When hexagonal CrSi2 ([0001] axis strained uniaxially by -3.6%) is calculated with LDA, the calculated band gap is 0.28 eV. Experiment gives unstrained CrSi2 (P6222) a band gap of 0.3 eV (300 K).
We ran vdW-DF-C09 on Sr2Cu [Pnnm] and found that its lowest optical phonon at the zone centre (negative if imaginary) is 35.82 cm⁻¹.
We ran optB88-vdW on hcp Ti and found that its density of states within about 0.4 eV of the Fermi level is 1.355 states/eV per atom.
We ran PET-MAD-S 1.6 (machine-learned potential) on Mg2SiGeO6 [C2/m] and found that its shear modulus (Hill average) is 98.89 GPa, its Young's modulus (Hill average) is 254.9 GPa, its highest zone-centre vibration of the computed cell is 786.6 cm⁻¹, its energy of mixing from MgSiO3 and MgGeO3 in the Cmcm structure is 9.809 meV/atom, its Poisson's ratio (Hill average) is 0.289 and its longitudinal speed of sound in a polycrystal is 8.395 km/s.
When Mn4Pd4Ge [I4/mmm] (constrained to the Ag4Pd4Ge lattice) is calculated with PET-OMat-S (machine-learned potential), the lowest optical phonon at the zone centre (negative if imaginary) is 61.95 cm⁻¹.
We ran PBEsol on HfAuCoZn [F-43m] (remark: not the ground state) and found that its lowest optical phonon at the zone centre (negative if imaginary) is 111.7 cm⁻¹.
When TiZn2Sn [P4/mmm] is calculated with HSE06, the elastic Debye temperature is 375.6 K.
We ran rMS-RPBEl on LuCoSi [P4/nmm] and found that its density of states within about 0.4 eV of the Fermi level is 0.606 states/eV per atom.
When Cs2TeN2 [R-3m] is calculated with r2SCAN, the volume is 36.2 Å³ per atom.
When In2Ga2PSbAs2 [Pm] is calculated with r2SCAN, the volume is 26.3 Å³ per atom.
We ran r2SCAN on IrPtNiSi3 [R3m] (remark: without LO-TO splitting) and found that its highest zone-center phonon is 423 cm⁻¹.
When Sr2SiO4 [I4/mmm] is calculated with AM05, the calculated smallest direct gap is 4.636 eV.
When Sr3Mn2O8 [R-3m] is calculated with LDA+U, the largest spin moment on one atom is 1.746 μB.
When Ca2FeCo3Si2P2 [C2] (+2.4% isotropic strain within the (001) plane) is calculated with r2SCAN, the longest distance from Fe to its first shell of neighbours is 2.243 Å and the strain normal to the (001) plane is -0.879 %.
We ran MS0 on NaCaSb [F-43m] and found that its volume is 33.9 Å³ per atom.
We ran Stillinger-Weber (force field) on Zn5Se2Te3 [R3m] (remark: without LO-TO splitting) and found that its highest zone-center phonon is 317 cm⁻¹.
When L12 NbRh3 is calculated with MS1, the volume is 14.3 Å³ per atom. Experimentally, it has a volume of 14.34 Å³/atom (diffraction).
When AlS [R-3m] is calculated with HSE06+D3(BJ) (remark: without LO-TO splitting), the highest zone-center phonon is 519 cm⁻¹.
We ran r2SCAN on V4C3 [C2/m] (remark: doubtful: two programs disagree under PBEsol) and found that its formation energy is -0.59 eV per atom.
We ran HSE06 on InGa2AlAs4 [P-42m] and found that its calculated band gap is 1.29 eV.
We ran r2SCAN on RaPbSeO6 [P312] and found that its formation energy is -1.34 eV per atom.
We ran HSE06 on RbMgBi [P4/nmm] and found that its volume is 36.1 Å³ per atom.
We ran HSE06 on RbKZnO2 [I4mm] and found that its lattice constant a is 4.059 Å, its lattice constant c is 13.45 Å, its density is 3.327 g/cm³ and its mean distance to the nearest neighbour is 2.145 Å.
We ran AM05 on Rh4Sn3Pb5 [P-43m] ([110] axis strained uniaxially by +1.2%) and found that its energy relative to the unstrained cell is 0.294 meV/atom and its uniaxial stress, positive in tension is 0.476 GPa.
We ran r2SCAN on HfTiS4 [C2/c] (remark: doubtful: it includes the strain energy of another functional's geometry) and found that its formation energy is -1.66 eV per atom.
When Mg3Hf2ZrIr3In3 [Imm2] is calculated with PBEsol (remark: doubtful), the mean electronic relative permittivity is 19.72 and the long-wavelength refractive index (mean over directions) is 4.441.
When ScPdSn [F-43m] is calculated with PBEsol (remark: without LO-TO splitting), the highest zone-center phonon is 210 cm⁻¹.
We ran r2SCAN on TaAlW6 [P4/mmm] (remark: doubtful) and found that its density of states within about 0.2 eV of the Fermi level is 0.693 states/eV per atom.
When Ba2Ag [P-3m1] is calculated with r2SCAN, the volume is 52.7 Å³ per atom.
We ran HSE12 on SrMgPtGe2 [I-4m2] (+0.75% isotropic strain within the (001) plane) and found that its density of states within about 0.2 eV of the Fermi level is 0.244 states/eV per atom, its energy relative to the unstrained cell is 1.000 meV/atom and its mean in-plane stress, positive in tension is 1.055 GPa.
We ran PBEsol on Zn3CdO2S2 [C2] and found that its formation energy is -1.02 eV per atom.
When BaSrZr2O6 [Imm2] (constrained to the BaSrPb2O6 lattice) is calculated with HSE06+BSE, the binding energy of the lowest direct exciton is 0.496 eV and the refractive index at 589 nm with excitons is 2.222.